chalcopyrite silver indium diselenide (I-42d) by PBEsol (remark: without LO-TO splitting) => highest optical phonon frequency at Γ 203 1/cm [expt.: highest zone-centre phonon 219 cm⁻¹ (single crystal, polarised far-infrared reflectivity at room temperature)]
cubic IrRh3 (Pm-3m) by PET-OMat-S (machine-learned potential) (remark: without LO-TO splitting) => highest optical phonon frequency at Γ 214 1/cm
rhombohedral BrF2Rb (R-3m), biaxially strained by -2.25% in the (0001) plane by PBEsol+D3(BJ) (remark: without LO-TO splitting) => highest optical phonon frequency at Γ 466 1/cm
tetragonal Cu6TaVZn4 (I4/mmm), +1.2% shear, axes [110] and [001] by r²SCAN (remark: without LO-TO splitting) => highest optical phonon frequency at Γ 280 1/cm